DFT results

YGa₂Ge₂ (P3̄m1); DFT (r2SCAN); volume per atom: 21.1 Å3/atom
TaNiCo2Cu2 (Imm2); DFT (PBEsol); volume per atom: 11.8 Å3/atom
cubic BaFeO₃, biaxial ε∥ = +2.4%, (111) plane; LAK; volume per atom: 13.2 Å3/atom [observed: unstrained BaFeO3 (R3m): volume = 13.08 Å³/atom (293 K, diffraction)]
Cu₃Au₂Sn (C2/m); r2SCAN-L; volume per atom: 16.1 Å3/atom
Mg₂NbPd₃ (P4/mmm); vdW-DF; volume per atom: 16.8 Å3/atom
AgHg₂GaSe₂S₂ (Fmm2); TPSSh; volume per atom: 25.9 Å3/atom
Mg3RuGa3Ge2 (P-62m); hybrid DFT (HSE06); volume per atom: 17.3 Å3/atom
orthorhombic Ti₃Sn; r2SCAN+SOC; volume per atom: 17.8 Å3/atom
Ag₂HgPbTe₄ (I4̄2m); DFT (PBEsol); volume per atom: 33.7 Å3/atom
Mo₆CuAg (Pm3̄); r2SCAN+D3(BJ)-ATM; volume per atom: 15.1 Å3/atom
Cs₂KCuF₆ double perovskite, biaxial ε∥ = -1.6%, (111) plane; HSE12; volume per atom: 17.9 Å3/atom
ZrNbN₂ (Pmmn); DFT (r2SCAN); volume per atom: 11.4 Å3/atom
Heusler Co₂MnGa (Fm3̄m); MS-PBEl; volume per atom: 11.4 Å3/atom
WMo₂S₂Se₄ (Cm); GFN1-xTB (tight binding); volume per atom: 18.6 Å3/atom
TiClBr₃ (Cc); rVV10; volume per atom: 28.5 Å3/atom
Zr₄AgGa (I422), -0.8% axial strain in the [100] direction; hybrid DFT (HSE06); volume per atom: 20.8 Å3/atom